Computed values

Q: What does SevenNet-l3i5 (machine-learned potential) give for rhombohedral NSnY$_{2}$ [R$\bar{3}$m, #166] (remark: without LO-TO splitting)?
A: The highest optical phonon frequency at Γ is 271 1/cm.

Q: What does HSE06 give for α-CTa$_{2}$ (-0.8% (11$\bar{2}$0) biaxial strain)?
A: The calculated band gap is 0.00 eV.
When unstrained CTa2 (P-3m1) is measured, the band gap is 0 eV (a metal, no gap).

Task: estimate the PET-OMat-S (machine-learned potential) result for tetragonal Br$_{4}$CrRb$_{2}$ [I4/mmm, #139].
Answer: formation enthalpy -1.42 eV per atom

Q: What does r2SCAN give for tetragonal OSb$_{2}$Sr$_{5}$Te [P4/mmm, #123]?
A: The hole effective mass (harmonic mean over directions) is 0.275 mₑ.

Q: What does PET-MAD-S 1.6 (machine-learned potential) give for tetragonal ordered CsMgAs$_{0.5}$Sb$_{0.5}$ [P4mm, #99]?
A: The bulk modulus B is 20 GPa.

Task: estimate the HSE06+D3(BJ) result for monoclinic S$_{3}$Sb$_{6}$Se$_{2}$Te$_{4}$ [Cm, #8].
Answer: calculated smallest direct gap 0.526 eV

Task: estimate the HSE06 result for InAlPSb [Pm].
Answer: volume per atom 27.2 Å3/atom

Q: What does PBEsol give for Ba2Lu2O5 [P4/mmm] (-1.5% biaxial strain in the (001) plane)?
A: The volume per atom is 16.6 Å3/atom.

Task: estimate the r2SCAN+SOC result for cubic GaSe [Fm$\bar{3}$m, #225] (remark: doubtful: it includes the strain energy of another functional's geometry).
Answer: formation enthalpy -0.39 eV per atom
Experimentally, GaSe (P-6m2) has a formation enthalpy of -159 kJ/mol, or -0.824 eV/atom (298 K).

Q: What does MS-B86bl give for tetragonal CuTiZr [I4mm, #107]?
A: The formation enthalpy is -0.13 eV per atom.

Q: What does PBEsol give for Sn4Se3Te [Cmmm]?
A: The formation enthalpy is -0.41 eV per atom.

Task: estimate the MACE-MPA-0 (machine-learned potential) result for tetragonal CGaSc$_{2}$Zr [P4/mmm, #123].
Answer: volume per atom 17.9 Å3/atom

Q: What does LDA give for trigonal Mg$_{2}$P$_{2}$Zn [P3m1, #156]?
A: The calculated smallest direct gap is 1.225 eV.

Task: estimate the vdW-DF-cx result for triclinic BiP$_{4}$S$_{4}$Sb$_{3}$ [P1, #1] (remark: doubtful: it includes the strain energy of another functional's geometry).
Answer: formation enthalpy -0.08 eV per atom

Task: estimate the HISS result for tetragonal Al$_{2}$Ru$_{3}$W [P4/mmm, #123] (-2% (100) biaxial strain).
Answer: minimum optical phonon frequency ω$_{min}$ at the Γ point (imaginary modes negative) 118.9 1/cm

Task: estimate the AM05 result for monoclinic ordered LaCN$_{2}$I$_{0.5}$Br$_{0.5}$ [Pm, #6].
Answer: formation enthalpy -1.21 eV per atom

Task: estimate the rVV10 result for monoclinic C$_{2}$HgN$_{2}$Se$_{2}$ [P2$_{1}$/c, #14].
Answer: calculated band gap 1.87 eV

Task: estimate the HSE06 result for tetragonal AgAuGaPd [I$\bar{4}$m2, #119].
Answer: formation enthalpy -0.30 eV per atom

Task: estimate the r2SCAN result for tetragonal IrMoV$_{2}$ [P4/mmm, #123].
Answer: average DOS within approximately ±0.2 eV of the Fermi level 1.042 states/eV per atom and mean Fermi speed 3.206 10⁵ m/s

Task: estimate the PET-OMAD-S (machine-learned potential) result for tetragonal AuCdCuSiTe$_{4}$ [I$\bar{4}$, #82].
Answer: volume per atom 28.8 Å3/atom

Q: What does SevenNet-0 (machine-learned potential) give for orthorhombic GaLiSSe [I2$_{1}$2$_{1}$2$_{1}$, #24] ((010) in-plane biaxial strain of -3%, no out-of-plane cell relaxation)?
A: The minimum optical phonon frequency ω$_{min}$ at the Γ point (imaginary modes negative) is 77.46 1/cm.

Task: estimate the HISS+SOC result for rhombohedral BaO$_{3}$Pb [R$\bar{3}$, #148].
Answer: volume per atom 16.9 Å3/atom
As measured, BaO3Pb (C2/m) has a volume of 15.47 Å³/atom (diffraction).

Q: What does HSE06 give for tetragonal Al$_{3}$MoY$_{4}$ [I4/mmm, #139] (keeping the Sc$_{4}$MoAl$_{3}$ lattice)?
A: The average DOS within approximately ±0.2 eV of the Fermi level is 0.362 states/eV per atom.

Task: estimate the HSE06 result for orthorhombic BiNbO$_{4}$ [Cmc2$_{1}$, #36] (under uniaxial strain of +1.5% in the [010] direction).
Answer: calculated smallest direct gap 3.982 eV
Measurements on unstrained BiNbO4 (P-1) find a band gap of 3.36 eV (powder, diffuse reflectance).

Task: estimate the HSE06 result for Er2BiTe [R-3m].
Answer: volume per atom 29.6 Å3/atom

Q: What does r2SCAN give for monoclinic Lu$_{3}$Sb$_{2}$Se$_{2}$Y [Cm, #8] (remark: without LO-TO splitting)?
A: The highest optical phonon frequency at Γ is 183 1/cm.

Q: What does GW (G0W0 from r2SCAN) give for In4AlAs5 [R3m]?
A: The calculated smallest direct gap is 0.799 eV.

Q: What does OFR2 give for Cr3Si [Pm-3n] (-2% biaxial strain in the (111) plane)?
A: The average DOS within approximately ±0.2 eV of the Fermi level is 0.650 states/eV per atom, the strain energy per atom is 15.40 meV per atom and the mean biaxial stress (tension positive) is -11.54 GPa.

Q: What does MS2 give for tetragonal AcAgOTe [P4/nmm, #129]?
A: The formation enthalpy is -2.00 eV per atom.

Q: What does PBEsol give for orthorhombic IrMnNiV [Pmmm, #47] (remark: doubtful)?
A: The ν (Hill average) is 0.245, the polycrystalline longitudinal elastic wave velocity v$_{l}$ is 5.968 km s⁻¹, the transverse sound velocity v$_{t}$ of the polycrystalline aggregate is 3.468 km s⁻¹ and the Debye temperature Θ$_{D}$ from the average sound velocity is 500.3 K.

Q: What does optB88-vdW give for Mg5Co [P4/mmm]?
A: The average DOS within approximately ±0.2 eV of the Fermi level is 0.512 states/eV per atom.

Q: What does r2SCAN give for monoclinic Bi$_{3}$Br$_{2}$Ca$_{6}$I [C2/m, #12]?
A: The calculated band gap is 1.23 eV.